Simulation summary

Compound; Symmetry; observed; Method; Result
Zn2SO; P-4m2; -; DFT (PBE); "density ρ 4.659 g cm⁻³; average nearest-neighbor distance ⟨d_NN⟩ 2.126 Å; mean interatomic distance between oxygen and its 4 nearest neighbouring atoms 2.066 Å; mean interatomic distance between sulfur and its 4 nearest neighbouring atoms 2.307 Å"
Sc2Ti2O7; C2/m; -; DFT (PBEsol); "density ρ 3.454 g cm⁻³; average nearest-neighbor distance ⟨d_NN⟩ 1.871 Å; length of lattice vector a 6.344 Å; cell length b 8.876 Å; c 5.164 Å; interaxial angle β in the conventional cell 100.2 deg"
Cd3ZnSe2S2; Pmm2; -; DFT (PBE); "density ρ 4.949 g cm⁻³; average nearest-neighbor distance ⟨d_NN⟩ 2.510 Å; length of lattice vector a 4.173 Å; cell length b 8.436 Å; c 5.954 Å; mean interatomic distance between selenium and its 4 nearest neighbouring atoms 2.615 Å"
rhombohedral NaNbO3; R3c; "a = 5.481, c = 13.685 Å (12 K, neutron powder diffraction); NaNbO3 (orthorhombic, Pbcm): density 4.55 g/cm³"; DFT (PBE); "density ρ 4.413 g cm⁻³; average nearest-neighbor distance ⟨d_NN⟩ 2.003 Å; length of lattice vector a 5.545 Å; c 13.90 Å; mean interatomic distance between sodium and its 6 nearest neighbouring atoms 2.499 Å"
Li3Ag2F5; Immm; -; DFT (PBE); "density ρ 4.558 g cm⁻³; average nearest-neighbor distance ⟨d_NN⟩ 2.082 Å; length of lattice vector a 2.920 Å; cell length b 5.189 Å; c 15.94 Å; mean interatomic distance between lithium and its 6 nearest neighbouring atoms 2.240 Å"
MgCdGe2P4; I-4; -; DFT (PBEsol); "density ρ 3.829 g cm⁻³; average nearest-neighbor distance ⟨d_NN⟩ 2.382 Å; length of lattice vector a 5.734 Å; c 10.71 Å; mean interatomic distance between cadmium and its 4 nearest neighbouring atoms 2.549 Å; mean interatomic distance between magnesium and its 4 nearest neighbouring atoms 2.521 Å"
SiGe5N8; Pm; -; DFT (PBEsol); "density ρ 4.964 g cm⁻³; average nearest-neighbor distance ⟨d_NN⟩ 1.806 Å; length of lattice vector a 7.968 Å; cell length b 3.052 Å; c 7.984 Å; interaxial angle β in the conventional cell 119.9 deg"
Sr2SbVO6; Amm2; -; DFT (PBEsol); "density ρ 4.811 g cm⁻³; average nearest-neighbor distance ⟨d_NN⟩ 1.991 Å; length of lattice vector a 6.114 Å; cell length b 3.713 Å; c 13.50 Å; mean interatomic distance between strontium and its 7 nearest neighbouring atoms 2.564 Å"
Ta5Sb3As; Cm; -; DFT (PBEsol); "density ρ 12.54 g cm⁻³; average nearest-neighbor distance ⟨d_NN⟩ 2.721 Å; length of lattice vector a 14.26 Å; cell length b 3.478 Å; c 9.974 Å; interaxial angle β in the conventional cell 133.9 deg"
Cd2Hg6SeSTe6; R3m; -; DFT (PBEsol); "density ρ 7.345 g cm⁻³; average nearest-neighbor distance ⟨d_NN⟩ 2.697 Å; length of lattice vector a 9.018 Å; c 22.20 Å; mean interatomic distance between selenium and its 4 nearest neighbouring atoms 2.688 Å; mean interatomic distance between sulfur and its 4 nearest neighbouring atoms 2.605 Å"
gamma′-TiNi3; -; -; DFT (PBE); "density ρ 7.914 g cm⁻³; average nearest-neighbor distance ⟨d_NN⟩ 2.552 Å; length of lattice vector a 3.609 Å; mean interatomic distance between titanium and its 12 nearest neighbouring atoms 2.552 Å; mean interatomic distance between nickel and its 12 nearest neighbouring atoms 2.552 Å"
ZrHfO4; I41/a; -; DFT (PBEsol); "density ρ 8.438 g cm⁻³; average nearest-neighbor distance ⟨d_NN⟩ 2.060 Å; length of lattice vector a 5.048 Å; c 10.31 Å; mean interatomic distance between hafnium and its 4 nearest neighbouring atoms 2.056 Å"
β-quartz GeO2; -; GeO2 (phase not stated): density 4.25 g/cm³; DFT (PBEsol); "density ρ 3.526 g cm⁻³; length of lattice vector a 5.381 Å"
Zn4TeSe3; P-43m; -; DFT (PBEsol); "density ρ 5.469 g cm⁻³; average nearest-neighbor distance ⟨d_NN⟩ 2.476 Å; length of lattice vector a 5.750 Å; mean interatomic distance between tellurium and its 4 nearest neighbouring atoms 2.578 Å; mean interatomic distance between selenium and its 4 nearest neighbouring atoms 2.462 Å"
Si6GeC5; Pm; -; DFT (PBE); "density ρ 3.352 g cm⁻³; average nearest-neighbor distance ⟨d_NN⟩ 1.877 Å; length of lattice vector a 5.752 Å; cell length b 3.181 Å; c 8.157 Å; interaxial angle β in the conventional cell 90.27 deg"
Rb2AlGaO4; I-4m2; -; DFT (PBEsol); "density ρ 4.006 g cm⁻³; average nearest-neighbor distance ⟨d_NN⟩ 2.161 Å; mean interatomic distance between aluminum and its 4 nearest neighbouring atoms 1.737 Å; mean interatomic distance between gallium and its 4 nearest neighbouring atoms 1.810 Å"